Simulation summary

intermetallic Zr₂PtNi [Amm2, orthorhombic]
functional: PBEsol
formation enthalpy: -0.78 eV/atom

OP₂Si₂ [Cmc2₁, orthorhombic], neutral Cuᵢ, 30-atom cell
functional: PBE
largest displacement magnitude among host-lattice atoms: 0.227 angstrom

lithium tantalum niobium oxide (Li₂TaNbO₆) [Amm2, orthorhombic], (010) slab, 13.3 Å film
functional: MACE-MPA-0 (machine-learned potential)
surface energy σ: 0.29 J/m2

ruthenium nickel silicide (RuNiSi₄) [P4/mmm, tetragonal], (101) slab, 6.4 Å film
functional: PW91
calculated electronic band gap: 0.00 eV

brannerite cadmium metavanadate (010), 7.1 Å film
functional: PBEsol
surface energy σ: 0.69 J/m2

CHfNZr [P3m1, trigonal]
functional: PET-MAD-S 1.6 (machine-learned potential)
Hill-averaged shear modulus G_H: 141.4 GPa
Young's modulus E in the Hill approximation: 349.8 GPa
C11: 440.3 GPa
C12: 114.2 GPa
C13: 96.80 GPa
C33: 501.0 GPa

intermetallic BaCu [P6₃/mmc, hexagonal]
functional: PBE
formation enthalpy: -0.08 eV/atom

niobium vanadium nitride (NbVN₂) [P3m1, trigonal]
functional: MACE-MPA-0 (machine-learned potential)
remark: doubtful: it relaxed to a cell whose proportions differ from the given one's by over 8%
average volume per atom: 11.9 Å³/atom

beta-SbO2 [C2/c], (001) surface, 11.8 Å film
functional: PBEsol
surface energy σ: 1.23 J/m2

B2 cobalt aluminide (110) [Pm3̄m, cubic], 8.0 Å film
functional: PBE
electron work function: 4.67 eV

AlGaNP [R3m, rhombohedral], neutral Al_P, 28-atom cell, from the pure elements
functional: r2SCAN
remark: doubtful: it includes the strain energy of another functional's geometry
defect formation enthalpy ΔH_f: 2.40 eV

intermetallic Ag₂CuSn (100) [P2₁/m, monoclinic], 14.6 Å film
functional: PBEsol
mean distance to the closest neighbouring atom: 2.719 angstrom
film thickness measured between the outermost atomic centers: 12.93 angstrom
minimum interatomic distance: 2.646 angstrom

thallium titanium fluoride (Tl₂TiF₆) [P3̄m1, trigonal], (112̄0) slab, 8.8 Å film
functional: PBEsol
EA: 3.99 eV

TiCrH [Amm2], (110) surface, 7.5 Å film
functional: PBEsol
remark: doubtful
electron work function: 3.60 eV

TiSe₂ (titanium diselenide), 2D sheet
functional: PBE
electron work function: 5.36 eV

NaMnO₂ (sodium manganese dioxide) [P2/c, monoclinic]
functional: PBE
calculated width of the largest electronic gap close to E_F: 1.527 eV
calculated energy gap between occupied and unoccupied states: 1.527 eV

scandium aluminum nitride (Sc₄AlN₅) [I4/mmm, tetragonal], (110) slab, 8.9 Å film
functional: LDA
remark: doubtful: it includes the strain energy of another functional's geometry
surface energy σ: 1.50 J/m2

titanium tin sulfide (TiSn₃S₈) [R3̄m, rhombohedral], neutral Tiᵢ, 24-atom cell
functional: PBEsol
calculated width of the largest electronic gap close to E_F: 0.373 eV
calculated energy gap between occupied and unoccupied states: 0.000 eV

CsK3Ag2Bi2 [Pm]
functional: PBE
remark: doubtful
harmonic average of the effective mass of holes over crystal directions: 2.099 m0

wurtzite InAs [P63mc], (10-10) surface, 3.8 Å film
functional: LDA
remark: doubtful: it includes the strain energy of another functional's geometry
surface energy σ: 0.49 J/m2
lab value: InAs (F-43m): surface energy 0.43 J/m² (single crystal, (110) face, indentation)

MgSiO3 [R32]
functional: revPBE+D3
average volume per atom: 8.9 Å³/atom
lab value: MgSiO3 (Pbca): volume 10.42 Å³/atom (diffraction)

In₂PSb (112̄0) [R3m, rhombohedral], 8.8 Å film
functional: PBEsol
calculated electronic band gap: 0.91 eV

Cd₅MgS₅Se (101̄0) [P31m, trigonal], 18.6 Å film
functional: r2SCAN
EA: 4.22 eV

MoRe₃S₄Te₄ [R3m, rhombohedral], Sb_Mo, 1 in 4
functional: PBEsol
energy of substitution: 3.03 eV